Simulation summary

We ran PBE on WTiV2O8 (C2/m) (+4.5% uniaxial strain along [100]) and found that its lattice constant a is 9.792 Å, its lattice constant b is 5.826 Å, its lattice constant c is 4.554 Å, its density is 5.902 g/cm³, its mean distance to the nearest neighbour is 1.959 Å and its shortest distance from V to its first shell of neighbours is 1.953 Å.
We ran PBE on hexagonal Ge<sub>3</sub>Si<sub>3</sub>N<sub>8</sub> (#174) (external pressure of 5 GPa) and found that its lattice constant a is 7.820 Å, its lattice constant c is 2.993 Å, its density is 4.339 g/cm³, its mean distance to the nearest neighbour is 1.763 Å, its shortest distance from Si to its first shell of neighbours is 1.731 Å and its longest distance from Si to its first shell of neighbours is 1.753 Å.
We ran r2SCAN on cubic perovskite SRO and found that its lattice constant a is 3.947 Å, its density is 6.394 g/cm³ and its mean distance to the nearest neighbour is 2.137 Å. In the lab, SrRuO3 (orthorhombic perovskite, Pnma) shows a density of 6518 kg/m³.
We ran r2SCAN on monoclinic GaAl<sub>3</sub>PSb<sub>2</sub>As (#6) and found that its lattice constant a is 6.811 Å, its lattice constant b is 4.132 Å, its lattice constant c is 7.170 Å, its density is 4.116 g/cm³, its mean distance to the nearest neighbour is 2.474 Å and its β of the conventional cell is 90.06 °.
We ran r2SCAN on matlockite-type BaFCl (external pressure of 3 GPa) and found that its lattice constant a is 4.318 Å, its density is 4.810 g/cm³, its mean distance to the nearest neighbour is 2.787 Å, its shortest distance from Cl to its first shell of neighbours is 3.136 Å, its longest distance from Cl to its first shell of neighbours is 3.299 Å and its change in volume is -5.381 %. Experiment gives BaFCl (tetragonal, P4/nmm) at ambient pressure a density of 4.51 g/cm³ (291 K). Experiment gives BaFCl (PbFCl type, P4/nmm) at ambient pressure a = 4.391 Å.
When tetragonal Lu<sub>2</sub>ScAlO<sub>6</sub> (#87) (external pressure of 3 GPa) is calculated with r2SCAN, the lattice constant a is 5.336 Å, the lattice constant c is 7.584 Å, the density is 7.965 g/cm³, the mean distance to the nearest neighbour is 1.958 Å, the shortest distance from O to its first shell of neighbours is 1.809 Å and the longest distance from O to its first shell of neighbours is 2.303 Å.
When monoclinic Co<sub>6</sub>BP (#5) is calculated with PBE, the lattice constant a is 12.04 Å, the lattice constant b is 4.269 Å, the lattice constant c is 8.370 Å and the β of the conventional cell is 131.9 °.
We ran r2SCAN on GaAl2Sb2As (Imm2) (+1.5% biaxial strain in the (001) plane) and found that its lattice constant a is 4.319 Å, its lattice constant b is 12.93 Å, its lattice constant c is 5.912 Å, its density is 4.447 g/cm³, its mean distance to the nearest neighbour is 2.549 Å and its shortest distance from Ga to its first shell of neighbours is 2.545 Å.
We ran PBE on orthorhombic In<sub>3</sub>GaP<sub>4</sub> (#38) (external pressure of 6 GPa) and found that its lattice constant a is 4.021 Å, its lattice constant b is 8.056 Å, its lattice constant c is 11.40 Å, its density is 4.839 g/cm³, its mean distance to the nearest neighbour is 2.421 Å and its mean distance from the P site to its 4 nearest neighbours is 2.467 Å.
We ran r2SCAN on monoclinic Pb<sub>2</sub>SeTe (#6) (biaxially strained by -1.5% in the (010) plane) and found that its lattice constant a is 7.671 Å, its lattice constant b is 4.539 Å, its lattice constant c is 10.91 Å, its density is 8.143 g/cm³, its mean distance to the nearest neighbour is 3.106 Å and its shortest distance from Se to its first shell of neighbours is 3.047 Å.
We ran rVV10 on orthorhombic Sn<sub>2</sub>WMoS<sub>8</sub> (#25) (biaxially strained by -4.5% in the (100) plane) and found that its lattice constant a is 3.502 Å, its lattice constant b is 11.21 Å, its lattice constant c is 6.177 Å, its density is 5.300 g/cm³, its mean distance to the nearest neighbour is 2.463 Å and its shortest distance from Sn to its first shell of neighbours is 2.671 Å.
When Ca2MoFeSi2 (P-4m2) is calculated with PBEsol, the lattice constant a is 3.927 Å, the lattice constant c is 7.594 Å, the density is 4.085 g/cm³, the mean distance to the nearest neighbour is 2.643 Å, the shortest distance from Ca to its first shell of neighbours is 2.967 Å and the longest distance from Ca to its first shell of neighbours is 3.228 Å.
When rhombohedral Co<sub>3</sub>NiSi<sub>4</sub> (#146) (external pressure of 12 GPa) is calculated with PBE, the lattice constant a is 6.173 Å, the lattice constant c is 7.597 Å, the density is 6.910 g/cm³, the mean distance to the nearest neighbour is 2.293 Å, the shortest distance from Ni to its first shell of neighbours is 2.317 Å and the longest distance from Ni to its first shell of neighbours is 2.691 Å.
We ran r2SCAN on rhombohedral Ni<sub>3</sub>TeO<sub>6</sub> (nickel orthotellurate) (#146) (ferromagnetic) and found that its lattice constant a is 5.105 Å, its lattice constant c is 13.75 Å, its density is 6.416 g/cm³ and its mean distance to the nearest neighbour is 1.968 Å. In experiments on Ni3TeO6 (R3), a = 5.103, c = 13.755 Å (diffraction).
When monoclinic Ga<sub>4</sub>Al<sub>4</sub>N<sub>7</sub>P (#8) (biaxially strained by +2.4% in the (010) plane) is calculated with PBEsol, the lattice constant a is 22.28 Å, the lattice constant b is 3.182 Å, the lattice constant c is 5.737 Å, the density is 4.355 g/cm³, the mean distance to the nearest neighbour is 1.950 Å and the shortest distance from Ga to its first shell of neighbours is 1.963 Å.
When B6N5P (R3) (-3.6% biaxial strain in the (0001) plane) is calculated with PBEsol, the lattice constant a is 4.452 Å, the lattice constant c is 13.34 Å, the density is 3.610 g/cm³, the mean distance to the nearest neighbour is 1.564 Å, the shortest distance from P to its first shell of neighbours is 1.777 Å and the longest distance from P to its first shell of neighbours is 1.811 Å.
When 3C-silicon carbide is calculated with r2SCAN, the lattice constant a is 4.355 Å, the density is 3.224 g/cm³, the mean distance to the nearest neighbour is 1.886 Å, the shortest distance from Si to its first shell of neighbours is 1.886 Å and the longest distance from Si to its first shell of neighbours is 1.886 Å. Experiment gives it a = 4.359 Å (cubic, 300 K) and a density of 3.21 g/cm³ (β (3C), 293 K).
When orthorhombic Zr<sub>3</sub>Ti<sub>5</sub>Si<sub>8</sub> (#25) (external pressure of 2 GPa) is calculated with PBE, the lattice constant a is 3.708 Å, the lattice constant b is 7.550 Å, the lattice constant c is 9.068 Å, the density is 4.824 g/cm³ and the mean distance to the nearest neighbour is 2.647 Å.
When rhombohedral Cd<sub>2</sub>PI (#160) (biaxially strained by -0.75% in the (0001) plane) is calculated with PBEsol, the lattice constant a is 4.308 Å, the lattice constant c is 22.72 Å, the density is 5.222 g/cm³, the mean distance to the nearest neighbour is 2.579 Å, the shortest distance from P to its first shell of neighbours is 2.436 Å and the longest distance from P to its first shell of neighbours is 2.491 Å.
When monoclinic HfSn<sub>2</sub>S<sub>6</sub> (#12) (external pressure of 1.5 GPa) is calculated with PBE+D3(BJ), the lattice constant a is 12.84 Å, the lattice constant b is 3.619 Å, the lattice constant c is 8.535 Å, the density is 5.228 g/cm³, the mean distance to the nearest neighbour is 2.550 Å and the shortest distance from S to its first shell of neighbours is 2.535 Å.
When rhombohedral CoV<sub>2</sub>RuO<sub>6</sub> (#146) (biaxially strained by +1% in the (0001) plane) is calculated with r2SCAN (remark: doubtful), the lattice constant a is 4.979 Å.
When monoclinic HfTi<sub>3</sub>Si<sub>4</sub> (#6) (biaxially strained by +0.5% in the (001) plane) is calculated with PBEsol, the lattice constant a is 5.061 Å, the lattice constant b is 3.672 Å, the lattice constant c is 6.536 Å, the density is 5.939 g/cm³, the mean distance to the nearest neighbour is 2.499 Å and the shortest distance from Ti to its first shell of neighbours is 2.549 Å.
When Al3B4N7 (Cm) (at 2 GPa) is calculated with r2SCAN+rVV10, the lattice constant a is 7.306 Å, the lattice constant b is 6.192 Å, the lattice constant c is 7.261 Å, the density is 2.581 g/cm³, the mean distance to the nearest neighbour is 1.516 Å and the shortest distance from N to its first shell of neighbours is 1.413 Å.
We ran rev-vdW-DF2 on orthorhombic Sn<sub>6</sub>SSe<sub>5</sub> (#38) (biaxially strained by -1% in the (001) plane) and found that its lattice constant a is 12.62 Å, its lattice constant b is 4.189 Å, its lattice constant c is 11.78 Å, its density is 6.074 g/cm³, its mean distance to the nearest neighbour is 2.731 Å and its shortest distance from Sn to its first shell of neighbours is 2.616 Å.